First-principles data

rMS-RPBEl predicts that ZnGeH₆ [No. 148] has a density of states within about 0.2 eV of the Fermi level of 0.117 states/eV per atom.

MS1 gives Sc₄AsTe₄ [No. 87] a density of states within about 0.2 eV of the Fermi level of 0.369 states/eV per atom.

AM05 gives Cu₃AgCo₂ [No. 123] (using the Pt₂AgCu₃ cell parameters) a density of states within about 0.2 eV of the Fermi level of 1.168 states/eV per atom, a spin polarisation near the Fermi level of -73.05 % and a largest spin moment on one atom of 1.682 μB.

r²SCAN+D3(BJ) gives AlNi₅Se₂ [No. 139] a density of states within about 0.2 eV of the Fermi level of 0.518 states/eV per atom.

GGA-PBEsol gives rock-salt YTe a density of states within about 0.2 eV of the Fermi level of 0.566 states/eV per atom and a mean Fermi velocity of 7.925 10⁵ m/s.

vdW-DF3-opt1 predicts that AgInSn [F-43m] has a density of states within about 0.2 eV of the Fermi level of 0.371 states/eV per atom, a mean Fermi velocity of 9.470 10⁵ m/s, an elastic constant C11 of 52.96 GPa, an elastic constant C12 of 57.54 GPa and an elastic constant C44 of -6.65 GPa.

TASK predicts that In₂Ni₃Se₂ [No. 166] has a density of states within about 0.2 eV of the Fermi level of 0.495 states/eV per atom.

WC gives RhHf [No. 123] a density of states within about 0.2 eV of the Fermi level of 0.961 states/eV per atom and a mean Fermi velocity of 5.141 10⁵ m/s.

GGA-PBEsol gives In₂Cu₂AgAu [No. 156] a density of states within about 0.2 eV of the Fermi level of 0.234 states/eV per atom.

r2SCAN meta-GGA gives Ti3NbFe [C2/m] (at 4 GPa) a density of states within about 0.2 eV of the Fermi level of 0.936 states/eV per atom.

rev-vdW-DF2 predicts that FeMnSe₂ [No. 115] (uniaxial ε_[001] = +3%, ε⊥ = 0) has a density of states within about 0.2 eV of the Fermi level of 0.860 states/eV per atom, a mean Fermi velocity of 2.379 10⁵ m/s, a spin polarisation near the Fermi level of 8.31 %, a largest spin moment on one atom of 1.735 μB, an energy relative to the unstrained cell of 1.895 meV/atom and a uniaxial stress, positive in tension of 1.097 GPa.

WC predicts that BiSc₄Se₃ [No. 47] has a density of states within about 0.2 eV of the Fermi level of 0.591 states/eV per atom.

HSE06 hybrid DFT gives La2Rh4GaAl3 [P-4m2] a density of states within about 0.2 eV of the Fermi level of 0.411 states/eV per atom, a shear modulus (Hill average) of 35.22 GPa, a Young's modulus (Hill average) of 96.37 GPa, an elastic constant C11 of 183.3 GPa, an elastic constant C12 of 86.96 GPa and an elastic constant C13 of 94.34 GPa.

BEEF-vdW gives Pt₂CaAs [No. 122] (using the BaPt₂As cell parameters) a density of states within about 0.2 eV of the Fermi level of 0.386 states/eV per atom.

DFT-LDA gives Ni₂YO₆ [No. 162] a density of states within about 0.2 eV of the Fermi level of 0.888 states/eV per atom and a largest spin moment on one atom of 0.000 μB.

rev-vdW-DF2 predicts that FeCl₂ [No. 166] has a density of states within about 0.2 eV of the Fermi level of 0.808 states/eV per atom, a mean Fermi velocity of 1.482 10⁵ m/s, a spin polarisation near the Fermi level of -100 %, a shear modulus (Hill average) of 14.22 GPa, a Young's modulus (Hill average) of 36.45 GPa and an elastic constant C11 of 74.86 GPa.

HSE06 hybrid DFT predicts that InSc₂YC [No. 123] has a density of states within about 0.2 eV of the Fermi level of 0.088 states/eV per atom, a shear modulus (Hill average) of 83.57 GPa, a Young's modulus (Hill average) of 194.9 GPa, an elastic constant C11 of 207.9 GPa, an elastic constant C12 of 54.79 GPa and an elastic constant C13 of 32.74 GPa.

GGA-PBEsol gives Pd₂Ta₅ [No. 139] (under uniaxial strain of +1.2% in the [100] direction) a density of states within about 0.2 eV of the Fermi level of 0.832 states/eV per atom, an energy relative to the unstrained cell of 1.257 meV/atom and a uniaxial stress, positive in tension of 1.747 GPa.

r²SCAN+rVV10 predicts that Sn₃Te [No. 123] (remark: doubtful) has a density of states within about 0.2 eV of the Fermi level of 0.446 states/eV per atom and a mean Fermi velocity of 8.151 10⁵ m/s.

r2SCAN meta-GGA predicts that Ni₄CoPd₂ [No. 44] has a density of states within about 0.2 eV of the Fermi level of 1.067 states/eV per atom, a spin polarisation near the Fermi level of -75.53 % and a largest spin moment on one atom of 2.121 μB.

WC gives TiRuBi₂O₆ [No. 12] (external pressure of 16 GPa) a density of states within about 0.2 eV of the Fermi level of 0.315 states/eV per atom.

DFT-LDA gives PtSnS₃Te [No. 156] (under uniaxial strain of +1.6% in the [112̄0] direction) a density of states within about 0.2 eV of the Fermi level of 0.344 states/eV per atom, an energy relative to the unstrained cell of 1.240 meV/atom and a uniaxial stress, positive in tension of 1.262 GPa.

r2SCAN meta-GGA gives NbCs₂I₆ [No. 225] (+2.4% biaxial strain parallel to (110)) (remark: doubtful: a missing or small moment may come from starting with too little spin, or none) a density of states within about 0.2 eV of the Fermi level of 1.214 states/eV per atom.

GGA-PBEsol gives In₄La₃Ge₂ [No. 12] (-3% biaxial strain parallel to (001)) a density of states within about 0.2 eV of the Fermi level of 0.391 states/eV per atom, an energy relative to the unstrained cell of 27.78 meV/atom and a mean in-plane stress, positive in tension of -5.954 GPa.

r2SCAN meta-GGA gives Ca2NiCu3Ga4 [P-4m2] (remark: doubtful) a density of states within about 0.2 eV of the Fermi level of 0.421 states/eV per atom.

r²SCAN+D3(BJ)-ATM gives Sn₂TiSc₃N₂ [No. 156] a density of states within about 0.2 eV of the Fermi level of 0.379 states/eV per atom.

rMS-RPBEl predicts that Zn₃AuPt₄ [No. 139] has a density of states within about 0.2 eV of the Fermi level of 0.311 states/eV per atom.

DFT-LDA predicts that Sn₂AlNi₃ [No. 123] (external pressure of 2.5 GPa) has a density of states within about 0.2 eV of the Fermi level of 0.346 states/eV per atom.

LDA (VWN) predicts that ReNbSTe₃ [No. 156] has a density of states within about 0.2 eV of the Fermi level of 0.977 states/eV per atom.

optB86b-vdW predicts that Ag₃RhLa₄ [No. 25] (-2.25% biaxial strain parallel to (100)) has a density of states within about 0.2 eV of the Fermi level of 0.971 states/eV per atom.

AM05 predicts that AlMnB [No. 12] (+3.6% biaxial strain parallel to (001)) has a density of states within about 0.2 eV of the Fermi level of 0.304 states/eV per atom.

TPSS gives L12 Fe₃Ge a density of states within about 0.2 eV of the Fermi level of 0.765 states/eV per atom, a mean Fermi velocity of 2.789 10⁵ m/s, a spin polarisation near the Fermi level of -24.83 % and a largest spin moment on one atom of 2.261 μB. When Fe3Ge (Pm-3m) is measured, the ordered moment is 2.2 μB (for Fe, by magnetisation measurements).